## LiMg$_{2}$Sn [Cm]
LDA results
shortest interatomic distance: 2.911 Å

## O$_{3}$ScY [R-3]
LDA results
atomic volume: 12.5 Å^3/atom

## SnGeNBr, sheet
PBE results
formation enthalpy: -0.09 eV per atom

## (101)-oriented As$_{2}$Co$_{2}$Sr surface [I4/mmm], 7.4 Å thick film
optB88-vdW results
electronic DOS in a window of about ±0.2 eV centered on the Fermi energy: 0.551 states/eV per atom

## ordered SnSe$_{0.5}$S$_{1.5}$ [P-3m1], 2D slab, 3 ML
PBE+D3(BJ) results
mean NN distance: 2.612 Å
thickness excluding van der Waals radii: 15.09 Å
average layer spacing d$_{avg}$: 5.908 Å

## MgCd2ZnS4 [Pm]
PBE results
remark: doubtful: it includes the strain energy of another functional's geometry
formation enthalpy: -0.85 eV per atom

## BiSbTe$_{3}$, neutral Te vacancy defect (next to 2 Bi and 1 Sb) in a sheet, relative to the pure elements, supercell of 20 atoms
PBEsol results
ΔE$_{f}$: 1.26 eV

## CNTi$_{2}$ [P-1], neutral C vacancy defect, 32-site supercell
PBEsol results
average nearest-neighbor outward relaxation at the defect site: 0.100 Å
maximum host-atom displacement Δr$_{max}$: 0.118 Å

## TaNbCN [R3m], (11-20) surface, 7.8 Å film
PBE results
electronic DOS in a window of about ±0.2 eV centered on the Fermi energy: 0.403 states/eV per atom

## Ca2AsCl [P3m1], under +1.5% of biaxial strain in the (0001) plane (on the ordered crystal's own axes)
PBEsol results
a-axis lattice constant: 4.377 Å
unit cell dimension c: 7.156 Å

## HfO$_{8}$Si$_{2}$Zr [I-4m2], neutral H at an interstitial site, relative to the pure elements, supercell of 36 atoms
r²SCAN results
ΔE$_{f}$: 3.30 eV

## Pt$_{3}$S$_{2}$Se$_{4}$ [C2/m]
PBE+D3(BJ) results
formation enthalpy: -0.40 eV per atom

## BN$_{2}$Na$_{3}$ [P2$_{1}$/c], neutral native B interstitial, 24-site supercell
TPSS results
net spin magnetic moment per cell: 1 Bohr magnetons
maximum atom-resolved spin moment: 0.158 Bohr magnetons

## Cd$_{2}$Hg$_{4}$S$_{3}$Te$_{3}$ [P3m1]
PBE+D3(BJ) results
remark: doubtful: it includes the strain energy of another functional's geometry
formation enthalpy: -0.28 eV per atom

## Ag$_{2}$In$_{2}$SeTe$_{3}$ [Fmm2]
PBEsol results
atomic volume: 31.5 Å^3/atom

## Janus SSeSn, 2D slab, 2 ML
HSE06@PBE results
remark: doubtful
E$_{vac}$ − E$_{VBM}$: 6.82 eV

## (110)-oriented L10 AuCu surface, 16.0 Å thick film
EAM (force field) results
surface energy per unit area: 1.34 J m⁻²

## BiSb$_{3}$Se$_{2}$Te$_{4}$ [Pm], 2D slab, 1 ML
HSE06@PBE results
calculated smallest direct gap: 1.284 eV

## In$_{2}$Te$_{5}$ [I4/m]
PBEsol results
atomic volume: 33.2 Å^3/atom
lab value: In2Te5 (C2/c): volume 35.19 Å³/atom (diffraction)

## SSiTh [I4/mmm], substitutional Cl on the S site, 1 of 10 replaced
SevenNet-l3i5 (machine-learned potential) results
energy of substitution: 0.32 eV

## (001)-oriented Pt2Mo-type Ni$_{2}$V surface [Immm], 15.0 Å thick film
WC results
surface energy per unit area: 3.40 J m⁻²

## ThSiO4, (110) film, about 13 Å thick
r²SCAN results
E$_{vac}$ − E$_{VBM}$: 7.31 eV

## (11-20)-oriented C$_{2}$MoTa surface [P-6m2], 5.9 Å thick film
LDA results
electronic DOS in a window of about ±0.2 eV centered on the Fermi energy: 0.683 states/eV per atom

## Sn2SiGeO8 [Imm2]
PBEsol results
formation enthalpy: -1.95 eV per atom